N4Nb3V (space group P-6m2) was studied in DFT (r2SCAN), where its average volume per atom equals 10.3 A^3/atom. Within DFT (r2SCAN), rock-salt PbSe (space group Fm-3m) (+1.2% uniaxial strain along [001]) is found to have an average volume per atom of 29.7 A^3/atom. When unstrained PbSe (Fm-3m) is measured, the volume is 28.71 Å³/atom (diffraction). Within PBE+rVV10L, 4H-elemental silver (P = 2.5 GPa) is found to have an average volume per atom of 17.0 A^3/atom. In experiments on Ag (P63/mmc) at ambient pressure, the volume is 18.04 Å³/atom (diffraction). alpha-molybdenum diboride (space group P6/mmm) was studied in DFT (r2SCAN), where its average volume per atom equals 8.8 A^3/atom. As measured, MoB2 (P6/mmm) has a volume of 8.36 Å³/atom (diffraction).